MgNi₈Zn₁₀Ga₂Ge₃ [Cm, no. 8] by r2SCAN+rVV10 → volume 13.0 Å³ per atom
Hf₆Pd₁₆Al₇ [Fm-3m, no. 225], (210) surface by r²SCAN → surface formation energy 1.86 J/m^2
thorium disulfide (ThS₂) [P6₃/mmc, no. 194], (0001) surface by r2SCAN+rVV10 → surface formation energy 0.13 J/m^2
Y₆N₅ [C2/m, no. 12] by r²SCAN → net magnetic moment μ 0.00 μ_B/atom
Fe₂GeAs [P2₁/c, no. 14], (110) surface by r²SCAN → surface formation energy 1.26 J/m^2
ThSnTe3 [Pnma], (102) surface by r2SCAN+rVV10 → surface formation energy 0.19 J/m^2
ScCu₂₄Al₇ [Fm-3m, no. 225] by r²SCAN → mass density 7.42 g/cm³, energy relative to competing phases 45 meV atom⁻¹, atomisation energy per atom 4.00 eV/atom, density of states at the Fermi level 0.28 per eV per atom
Y2VO4(PO4) [I-4m2], (310) surface by r²SCAN → surface formation energy 0.85 J/m^2
CaLa₅Si₁₂ON₂₁ [Cm, no. 8] by an estimate of Ce³⁺'s light (r2SCAN+U ΔSCF and a learned potential's force constants, scaled to measurement) → predicted energy of the 5d–4f luminescence of Ce³⁺ 2.35 eV
Ti₈C₂N₅ [Immm, no. 71], (001) surface by PBEsol → surface formation energy 1.82 J/m^2
Ba3Sc2Te2O12 [P-4m2] by r²SCAN → shear modulus G 90 GPa, tensile modulus 224 GPa
barium hexafluorostannate (BaSnF₆) [R-3, no. 148] by rev-vdW-DF2 → mass density 5.20 g/cm³, energy relative to competing phases -101 meV atom⁻¹
Sc₂MgCo₂ [P4/mbm, no. 127] by r²SCAN → K0 77 GPa
Ti₈C₇ [P-3m1, no. 164] by r²SCAN (remark: the magnetic order is undecided) → net magnetic moment μ 0.08 μ_B/atom
LuBi₃O₆ [P-1, no. 2] by r2SCAN+U → mass density 8.71 g/cm³, energy relative to competing phases 64 meV atom⁻¹
SbTeSe [C2/m], (20-1) surface by r2SCAN+rVV10 → ionization energy 4.61 eV
Fe₇Cu₄Si₃ [Cmmm, no. 65] by r²SCAN → largest atomic magnetic moment 2.81 μ_B, saturation magnetization 1.20 T, absolute spin polarisation at the Fermi level 0.00 %, lowest energy among non-FM spin configurations, referenced to FM 8 meV per magnetic atom
MnFe₁₄Ga [Cmmm, no. 65] by r²SCAN → net magnetic moment μ 2.48 μ_B/atom
YPt₂Sn [P6₃/mmc, no. 194], (10-11) surface by r²SCAN → work function 3.38 eV
KNi₄P₃ [P4/mmm, no. 123] by PBEsol → shear modulus G 33 GPa, tensile modulus 86 GPa
Cu₅As₂ [R-3m, no. 166] by r²SCAN → volume 15.6 Å³ per atom [experimental value: Cu5As2 (Ibam): volume = 13.57 Å³/atom (diffraction)]
Hf8Hg3B4Bi5 [P-6m2] by r2SCAN+rVV10 → volume 21.5 Å³ per atom
Mg₃Pt₇Au₄ [Cmmm, no. 65], (010) surface by r²SCAN → surface formation energy 0.95 J/m^2
HoNiGe3 [Cmmm], (101) surface, no spin by r²SCAN → surface formation energy 1.24 J/m^2